First-principles data

lead bromide in P4_2/mnm by SCAN => computed band gap 2.9 eV [lab value: PbBr2 (Pnma): optical gap = 3.97 eV (8 K, polarized reflectance)]
NiMoP in P-62m by DFT-LDA => computed band gap 0.0 eV [lab value: band gap = 0 eV (Fe2P type, a metal, no gap)]